1. In2GaSbAs2 in Imm2, orthorhombic: revPBE calculated energy band gap 0.00 eV
2. RuMo5N6 in P-3m1: PET-OMat-S (machine-learned potential) elastic tensor component C44 239.2 GPa
3. GeBr4 in P2_1/c, monoclinic, +4.5% (001) biaxial strain: LDA volume per atom 32.5 Å³ per atom [experiment: unstrained GeBr4 (P21/c): volume = 34.68 Å³/atom (93 K, diffraction)]
4. MoS2, sheet, +1.5% uniaxial strain along a shortest lattice vector: PBE calculated smallest valence-to-conduction band gap at the same k-point 1.609 eV
5. Hf3Te4 in R-3m, rhombohedral, -0.75% (0001) biaxial strain: PBE+D3(BJ) lattice constant a 3.714 Å, c-axis length 46.64 Å, mass density 9.350 g cm⁻³, average nearest-neighbor distance ⟨dNN⟩ 2.837 Å, minimum first-shell coordination distance d_min of Hf 2.831 Å, longest Hf bond length in the first coordination shell 3.175 Å
6. ordered YIn0.5Ga0.5O3 in P-6m2, hexagonal: PBE calculated smallest valence-to-conduction band gap at the same k-point 2.710 eV
7. Hf3AlN in Cmcm, +2.25% biaxial strain in the (001) plane, other dimensions held: PBE average nearest-neighbor distance ⟨dNN⟩ 2.402 Å, minimum first-shell coordination distance d_min of N 2.274 Å, longest N bond length in the first coordination shell 2.280 Å
8. AlGa3SbP3 in R3m: r²SCAN hole eff. mass (directional harmonic avg.) 0.210 m0
9. Ba3ZrHf2O9 in P4/mmm, tetragonal: r²SCAN G_VRH 106.3 GPa, VRH-averaged elastic modulus E 263.6 GPa, elastic tensor component C11 333.2 GPa, elastic tensor component C12 86.20 GPa, elastic tensor component C13 86.18 GPa
10. Bi2Te2Se, atomically thin sheet, in-plane εxx = εyy = +0.75%: HSE06@PBE calculated smallest valence-to-conduction band gap at the same k-point 1.619 eV
11. diamond cubic Sn: LDA ν (Hill average) 0.281, Vickers hardness (empirical model) 3.464 GPa, isotropic aggregate VP 3.603 km/s, isotropic aggregate VS 1.987 km/s, Debye temperature from elastic wave velocities 203.7 K [experiment: Debye temperature = 210 K (gray, calorimetric, low-temperature limit); Sn (I41/amd): Vickers hardness = 0.05 GPa, longitudinal speed of sound = 3380 m/s (293 K), transverse speed of sound = 1.67 km/s (polycrystal, 295 K); Sn (beta (white tin), I41/amd): Poisson's ratio = 0.33]
12. NaSbF6 in Fm-3m, cubic, uniaxially strained by +0.8% along [110]: PBEsol orientationally averaged electronic relative permittivity εr,∞ 1.750, directionally averaged long-wavelength refractive index 1.323
13. IrCoSi2 in P2_1, monoclinic: PBE lattice constant a 4.600 Å, b 4.633 Å, c-axis length 4.625 Å, mass density 10.36 g cm⁻³, average nearest-neighbor distance ⟨dNN⟩ 2.374 Å, lattice angle β of the conventional cell 90.09 degrees
14. ordered Mg0.875Zn0.125O in P2/m, monoclinic, under 1.5 GPa pressure: SevenNet-0 (machine-learned potential) volume per atom 9.6 Å³ per atom
15. LaFe2AsN in Cmcm, orthorhombic, -1% (100) biaxial strain: MACE-MPA-0 (machine-learned potential) volume per atom 14.3 Å³ per atom
16. BaNi2Si2O8 in P-3m1: PBE+U largest local spin magnetic moment μ_spin 2.170 μ_B